cubic Fr2NiF6 (Fm-3m, No. 225) by PET-MAD-S 1.6 (machine-learned potential) (remark: without LO-TO splitting) -> ω_max(Γ) 624 cm^-1
Cu2ZnSnSe2Te2 (C2) by DFT-LDA -> computed bandgap 0.00 eV
tetragonal SiO2 (silica) (I4_1/amd, No. 141), optimized from the anatase prototype by DFT (PBEsol) -> V/N 8.6 Å^3/atom [measured: SiO2 (P3221): volume 12.56 Å³/atom (diffraction)]
rhombohedral BaReF6 (R-3, No. 148) by DFT-LDA -> largest local magnetic moment (spin contribution) 2.437 Bohr magnetons
orthorhombic Mg2Cd2ZnS5 (Imm2, No. 44) by AK13 -> average electron effective mass 0.37 m_0
Mn5Fe (Cmmm) by AM05 -> average DOS within approximately ±0.2 eV of the Fermi level 1.257 states/eV per atom, spin polarization near the Fermi level -45.17 %, largest local magnetic moment (spin contribution) 3.460 Bohr magnetons
tetragonal FeCl4 (iron tetrachloride) (I-42m, No. 121) by r2SCAN+D3(BJ) -> unit-cell edge length a 5.069 Å, c-axis lattice parameter 10.02 Å, mass density 2.550 g/cm³, mean nearest-neighbour (NN) spacing 2.132 Å
tetragonal PtZn8 (I4/mmm, No. 139) by PET-OMAD-S (machine-learned potential) -> C44 28.39 GPa, νH 0.413, longitudinal wave velocity of the polycrystalline aggregate 3.723 km/s, polycrystalline shear wave velocity 1.436 km/s, Debye temperature (elastic) 201.8 K
monoclinic HfSe3 (hafnium triselenide) (P2_1/m, No. 11), ε_[010] = +0.75%, uniaxial by rev-vdW-DF2 -> E_strain 0.403 meV/atom, uniaxial stress (+ tensile, − compressive) 0.888 GPa
CoNiAgSb4 (C2/m), -1% biaxial strain in the (010) plane by r2SCAN meta-GGA -> V/N 20.4 Å^3/atom
monoclinic MgHg2S3 (Cc, No. 9) by SevenNet-0 (machine-learned potential) -> V/N 25.7 Å^3/atom
HgMn3Se3Te (P3m1), spins ferromagnetic by PBEsol+U -> largest local magnetic moment (spin contribution) 4.602 Bohr magnetons
InGa3BAs5 (R3m), at 2 GPa by mBEEF -> V/N 21.5 Å^3/atom
TaWNb2Si4Sb4 (I4mm) by rev-vdW-DF2 -> average DOS within approximately ±0.4 eV of the Fermi level 0.308 states/eV per atom
pyrolusite (manganese dioxide) by HSE06 hybrid DFT -> computed bandgap 1.81 eV [measured: band gap 0.26 eV (β)]
Ba5BiAsO2 (Cm) by SevenNet-0+D3(BJ) (machine-learned potential) -> V/N 33.2 Å^3/atom
YAu4In (Cmmm) by r2SCAN meta-GGA -> mass density 13.14 g/cm³, mean nearest-neighbour (NN) spacing 2.840 Å, unit-cell edge length a 5.600 Å, b-axis length 9.403 Å, c-axis lattice parameter 4.759 Å, d_avg (Au site to first-shell neighbours) 2.928 Å
hexagonal Ga6IrTeSe (P-62c, No. 190) by r2SCAN meta-GGA (remark: doubtful) -> average DOS within approximately ±0.4 eV of the Fermi level 0.290 states/eV per atom
tetragonal SiPd2 (I4/mmm, No. 139), +3.38% [100]/[001] shear strain by DFT-LDA -> average DOS within approximately ±0.2 eV of the Fermi level 0.361 states/eV per atom
trigonal Ti2NbSe3Te3 (P3m1, No. 156) by HSE06 hybrid DFT -> computed bandgap 0.00 eV
triclinic C26H26S2 (P-1, No. 2) by r2SCAN+D3(BJ) (remark: without LO-TO splitting) -> ω_max(Γ) 3190 cm^-1
trigonal Co2AlIn (P-3m1, No. 164), constrained to the Rh2AlIn lattice by PBEsol+DMFT -> largest paramagnetic-state d-shell local moment at long times 0.528 Bohr magnetons, largest unscreened (instantaneous) d-shell local moment 1.464 Bohr magnetons, quasiparticle mass enhancement 1.954
monoclinic Na2ScBiSe2S2 (P2/m, No. 10), +1.5% equibiaxial strain in (001) by vdW-DF-cx (remark: doubtful) -> average electron effective mass 0.80 m_0
orthorhombic Ga4AsTe3 (Cmmm, No. 65) by PET-OMAD-S (machine-learned potential) (remark: without LO-TO splitting) -> ω_max(Γ) 178 cm^-1
trigonal Cr2Se3 (chromium(III) selenide) (P-31c, No. 163), +2% equibiaxial strain in (0001) by r2SCAN meta-GGA -> V/N 20.9 Å^3/atom [measured: unstrained Cr2Se3 (R-3): volume 19.49 Å³/atom (diffraction)]
tetragonal CrPt4Ni3 (I4/mmm, No. 139), ε_[001] = -1.2%, uniaxial by DFT (PBEsol) -> E_strain 1.224 meV/atom, uniaxial stress (+ tensile, − compressive) -2.345 GPa
tetragonal TiCo (P4/mmm, No. 123), constrained to the TiIr lattice by HSE06 hybrid DFT (remark: doubtful) -> computed bandgap 0.00 eV [measured: unstrained TiCo (Pm-3m): band gap 0 eV (a metal, no gap)]
tetragonal V5W3 (P4/mmm, No. 123) by DFT (PBEsol) -> average DOS within approximately ±0.2 eV of the Fermi level 1.085 states/eV per atom
rhombohedral AgGaSTe (R3m, No. 160) by rev-vdW-DF2 -> V/N 24.1 Å^3/atom
rhombohedral Ta3IrNi3Si5 (R3m, No. 160) by MACE-MPA-0 (machine-learned potential) -> minimum optical phonon frequency ω_min at the Γ point (imaginary modes negative) 28.83 cm^-1
Ni3AuSn2 (P63/mmc), -0.75% biaxial strain in the (0001) plane by vdW-DF2 -> average DOS within approximately ±0.4 eV of the Fermi level 0.520 states/eV per atom
TiRhCo2 (P4/mmm) by WC (remark: doubtful: it includes the strain energy of another functional's geometry) -> heat of formation -0.38 eV atom⁻¹